DFT results

## anatase-type ZrO2 (I41/amd), (110) surface, 7.1 Å film
HSE06@PBE results
ionization potential: 7.12 eV

## BiSbSe2Te (R3m), sheet, 3 layers
PBE+D3(BJ) results
ionization potential: 5.25 eV

## rutile O₂Ti (P4₂/mnm, #136), (100) surface, 11.6 Å thin film
DFT-PBE results
ionization potential: 7.62 eV
experimental value: O2Ti (P42/mnm): ionisation energy = 8.2 eV ((110) face)

## GaInSeTe (R3m, #160), 2D sheet, 2 layers thick
PBE+D3(BJ) results
remark: doubtful
ionization potential: 4.80 eV

## AlCdInO₄ (R3m, #160), (112̄0) surface, 8.4 Å thin film
DFT-PBE results
ionization potential: 5.84 eV

## InN₃ScY, (010)-oriented film, ~7 Å thick, indexed on the ordered crystal's axes, outermost Y replaced by Ga
DFT-PBE results
ionization potential: 4.64 eV

## GeS₂Se₂Sn, 2D sheet
DFT-PBE results
ionization potential: 5.93 eV

## Hg₅Se₂Te₃ (C2, #5), (100) surface, 10.3 Å thin film
revPBE results
remark: doubtful: the cells may differ in a second way, such as a distortion that only some of them made, so their differences needn't come from the stated change
ionization potential: 5.27 eV

## CdZnO2 (R3m), (11-20) surface, 5.0 Å film
DFT-PBEsol results
ionization potential: 5.70 eV

## beta-NaFeO2-type MgN₂Si, (100) surface, 7.9 Å thin film
PBE+D3 results
ionization potential: 4.87 eV

## cubic ClCsO₄ (F4̄3m, #216), (001) surface, 16.2 Å thin film
revTPSS results
ionization potential: 7.07 eV

## zinc-blende InP (F-43m), (110) surface, 8.3 Å film
HSE06@PBE results
ionization potential: 5.62 eV
experimental value: ionisation energy = 5.85 eV ((110) face, photoemission)

## delafossite CuLaO₂, (112̄0) surface, 5.8 Å thin film
DFT-PBE results
ionization potential: 3.31 eV

## wurtzite AlAs, (101̄0) surface, 10.4 Å thin film
HSE06@PBE results
ionization potential: 5.76 eV
experimental value: AlAs (F-43m): ionisation energy = 6 eV

## Cd₂P₂Sr (P3̄m1, #164), (0001) surface, 22.0 Å thin film
PW91 results
ionization potential: 4.19 eV

## HfO₄Ti (I4̄m2, #119), (100) surface, 5.9 Å thin film
WC results
ionization potential: 6.53 eV

## AlGaN₂ (P3m1, #156), (112̄0) surface, 9.5 Å thin film
DFT-r2SCAN results
ionization potential: 6.07 eV

## GaLiS₂ (I4̄2d, #122), (110) surface, 6.0 Å thin film
HSE06@PBE results
ionization potential: 6.93 eV

## MgTe₅Zn₄ (R3m, #160), (112̄0) surface, 8.8 Å thin film
DFT-PBE results
ionization potential: 5.34 eV

## rhombohedral LaGaO3 (R-3c), (11-20) surface, 8.3 Å film
DFT-PBEsol results
ionization potential: 6.24 eV

## B2 ClCs, (110) surface, 23.0 Å thin film
DFT-r2SCAN results
ionization potential: 5.72 eV
experimental value: ClCs (Pm-3m): ionisation energy = 7.71 eV (photoelectric threshold)

## AlBN₂ (P3m1, #156), (112̄0) surface, 8.6 Å thin film
DFT-PBE results
ionization potential: 5.18 eV

## BaS₂Te (P4̄2₁m, #113), (100) surface, 14.4 Å thin film
DFT-PBEsol results
ionization potential: 5.23 eV

## IIn (Cmcm, #63), (010) surface, 18.6 Å thin film
DFT-r2SCAN results
ionization potential: 4.86 eV